Calculated properties

Formula	Space group	System	measured	Functional	Remark	Result
TiSnSSe3	Pm, no. 6	-	-	r²SCAN+SOC	-	DOS within ~0.2 eV of EF 0.218 states/eV per atom
SnPbSi2	P3m1, no. 156	-	-	PET-OMAD-S (machine-learned potential)	-	bulk modulus B0 52 GPa
D023 zirconium trialuminide	I4/mmm, no. 139	-	-	DFT (PBEsol)	-	DOS within ~0.2 eV of EF 0.268 states/eV per atom
ZrPtS2Se2	Pm, no. 6	-	-	DFT (LDA)	doubtful	me* 0.51 m0
AlAg	P4/mmm, no. 123	-	AlAg (R-3m): volume = 17.18 Å³/atom (diffraction)	DFT (r2SCAN)	-	mean atomic volume 16.4 Å^3/atom
SbI3F8	P-1, no. 2	-	-	r²SCAN+D3(BJ)-ATM	-	me* 3.85 m0
SnSSe	Cm	sheet, 1 layer	-	PBE+D3(BJ)	-	cleavage energy Ecl 0.34 J/m²
In5AlN4AsP	Cm, no. 8	-	-	DFT (PBE)	-	DOS within ~0.4 eV of EF 0.071 states/eV per atom; mixing energy relative to In5AlN4P2 and In5AlN4As2 in the Cm structure -1.090 meV per atom
PbRe2O6	R-3m	Bi substituting for Re, 1 in 6	-	DFT (PBE)	-	cell length a 10.66 Å; c lattice constant 11.41 Å; mean dopant–neighbour distance over the 6 closest atoms 2.291 Å; lattice volume change on a per-atom basis 3.527 %
InGa3Al2As6	P3m1, no. 156	Ge incorporated on the Ga sublattice (site 1 of 3), 1 out of 12	-	DFT (PBE)	doubtful	total spin moment per cell 0.384 μB; largest on-site spin moment 0.038 μB
Sn2ZrTiO6	R3m, no. 160	-	-	MACE-MPA-0 (machine-learned potential)	-	mean atomic volume 14.4 Å^3/atom
TaWN2	Imm2, no. 44	(100)-oriented surface, 7.3 Å slab	-	PET-OMat-S (machine-learned potential)	-	surface energy γ 2.19 J/m²